crystal, space group, method, average volume per atom [Å³/atom], lab value
Sc3TiN4, Cmmm, r2SCAN, 11, -
yttrium tin selenide Y₂SnSe, I4₁/amd, r2SCAN, 27, -
strontium palladium arsenide SrPd₂As₂, I4/mmm, PBEsol, 19, -
Li-Sc-Bi compound Li₃ScBi₂, P3̄m1, r2SCAN, 21, -
kyawthuite (BiSbO₄), C2/c, HSE06, 13, "volume = 12.86 Å³/atom (293 K, diffraction)"
CaLaFeMoO₆, Pc, r²SCAN+U, 12, -
brownmillerite Sr₂In₂O₅, Ima2, HSEsol, 15, volume = 15.46 Å³/atom (diffraction)
Nb-Fe-Co compound Nb₂FeCo₃, P6₃/mmc, r2SCAN, 13, -
CsBrF₄, Immm, HSE06+D3, 20, -
Ba₂AsI, R3̄m, r²SCAN+rVV10, 41, -
LiNbO3-type ZnSnO3, R3c, PBEsol, 11, -
CuPN₂, I4̄2d, r2SCAN, 10, -
BaSrZnWO₆, F4̄3m, r2SCAN, 13, -
copper manganese oxide CuMn₂O₆, P3̄1m, r2SCAN, 9, -
cesium gold oxide Cs₃AuO, P6₃/mmc, r2SCAN, 38, volume = 37.49 Å³/atom (diffraction)
Th3Ru2Al4, P-62m, r2SCAN, 21, -